- AgCuIn2Te2S2 [#42]: PET-MAD-S 1.6 (machine-learned potential) volume 27 A^3/atom
- Ir4In3Sn3 [P2/m]: r²SCAN+rVV10 ΔEf -0.2 eV atom⁻¹
- Co3Pt2Cu3 [Pmmm], neutral Pt vacancy (next to 4 Co and 8 Cu), 32-atom cell, from the pure elements: DFT (PBEsol) formation energy 2.1 eV
- Be2CuGaSe4 [#121], point defect Co_Cu, 1 in 4: DFT (LDA) net spin magnetic moment per cell 2.002 μ_B, highest spin moment of any atom 1.673 μ_B
- Ta2WCu [#123], (110) surface plane, 4.6 Å film: hybrid DFT (HSE06) calculated bandgap energy 0.0 eV
- Ca3Cu2Zn2Sb4 [P-3m1], Ga substituting for Zn, 1 in 6: hybrid DFT (HSE06) energy of substitution 0.9 eV
- La5Ag4 [#12]: PET-OMat-S (machine-learned potential) (remark: without LO-TO splitting) highest-frequency Γ mode without LO–TO splitting 129 cm^-1
- Y2Pt3NiGe4 [#21], point defect Ga_Ge (site 2 of 3), 1 in 12: WC (remark: doubtful: it includes the strain energy of another functional's geometry) energy of substitution -0.3 eV
- Hf2ZnN, (11-20) thin film, about 10 Å thick (on the ordered crystal's own axes): DFT (PBEsol) electron work function 3.4 eV
- TiMo2Se2Te4 [P3m1], Sb substituting for Te (site 2 of 4), 1 in 16: rVV10 calculated energy gap between occupied and unoccupied states 0.000 eV
- zeta-V4C3, (10-11) surface plane, 7.5 Å film: r²SCAN+D3(BJ)-ATM electron work function 4.8 eV
- HfCoGe [#62], (100) surface plane, 6.4 Å film: DFT (PBEsol) electron work function 4.6 eV
- ScCr2Te4 [C2/m], (001) surface, 12.2 Å film: TASK net magnetization 1.0 μB/atom
- TiMoCu [#129], (100) surface plane, 7.8 Å film: DFT (r2SCAN) electron work function 3.6 eV
- Cr3Fe [#166], (0001) surface plane, 4.0 Å film: DFT (r2SCAN) (remark: doubtful) electron work function 3.5 eV
- C15 NbCr2 [Fd-3m], Cd substituting for Cr, 1 in 16: DFT (PBEsol) energy of substitution 1.8 eV
- MoCoP [#62], neutral point defect V_Mo, 24-atom cell: hybrid DFT (HSE06) D(E) averaged from about 0.4 eV below to about 0.4 eV above EF 0.419 states/eV per atom
- Nb3WVC5 [#160], neutral point defect Vac_Nb (site 2 of 3), 40-atom cell: DFT (PBEsol) D(E) averaged from about 0.4 eV below to about 0.4 eV above EF 0.408 states/eV per atom
- Co2Pt2NiAl [#12], (010) surface plane, 7.4 Å film: MS-B86bl D(E) averaged from about 0.2 eV below to about 0.2 eV above EF 0.710 states/eV per atom, spin polarization near EF -41.52 %, highest spin moment of any atom 1.981 μ_B
- Al6Ge5 [#167], point defect Ga_Ge (6-fold site), 1 in 30: r²SCAN+SOC calculated maximum bandgap in the neighbourhood of the Fermi energy 0.485 eV, calculated energy gap between occupied and unoccupied states 0.000 eV
- rhombohedral chromium sesquiselenide [#148]: rSCAN D(E) averaged from about 0.4 eV below to about 0.4 eV above EF 0.166 states/eV per atom, spin polarization near EF 87.67 %, highest spin moment of any atom 3.235 μ_B; vs observed: ordered moment = 2.6 μB (for Cr, 6.5 K, quoted from the magnetic structure study of Adachi et al.)
- Ta5Ti3C8 [#160], point defect P_C (site 2 of 8), 12.5% P: hybrid DFT (HSE06) D(E) averaged from about 0.4 eV below to about 0.4 eV above EF 0.291 states/eV per atom
- ordered AlAs0.2Sb0.8 [#82]: DFT (r2SCAN) a 9.603 Å, c-axis lattice parameter 6.076 Å
- K2NiBr5 [I4mm], neutral Ni vacancy, 32-atom cell: hybrid DFT (HSE06) calculated maximum bandgap in the neighbourhood of the Fermi energy 0.732 eV, net spin magnetic moment per cell 4 μ_B
- CaCoPdGe2 [#119], (100) surface plane, 4.1 Å film: hybrid DFT (HSE06) calculated bandgap energy 0.0 eV
- Hf2Ga2Al [#43], neutral point defect Al_Hf, 30-atom cell: hybrid DFT (HSE06) D(E) averaged from about 0.4 eV below to about 0.4 eV above EF 0.361 states/eV per atom
- TiPt2CuAl2 [#10], point defect Ag_Pt (12-fold site), 1 in 12: DFT (r2SCAN) a 4.688 Å, lattice constant b 7.944 Å, c-axis lattice parameter 5.295 Å, average nearest-neighbor distance at the 12-coordinate dopant site 2.858 Å, relative change in volume per atom 0.531 %
- InAl3As2Sb2 [P-4m2], neutral As-on-Al antisite (next to 2 As and 2 Sb), 32-atom cell, from the pure elements: DFT (r2SCAN) formation energy 2.0 eV
- Ti2CO [#141]: hybrid DFT (HSE06) D(E) averaged from about 0.2 eV below to about 0.2 eV above EF 0.288 states/eV per atom
- ordered YGa1.5Al1.5 [#47]: N12-SX D(E) averaged from about 0.4 eV below to about 0.4 eV above EF 0.282 states/eV per atom
- K3F2Br [#71], (010) surface plane, 13.1 Å film: hybrid DFT (HSE06) IP 5.8 eV
- Cd3Zn4SSe6 [#8]: hybrid DFT (HSE06) calculated maximum bandgap in the neighbourhood of the Fermi energy 1.864 eV, calculated energy gap between occupied and unoccupied states 1.864 eV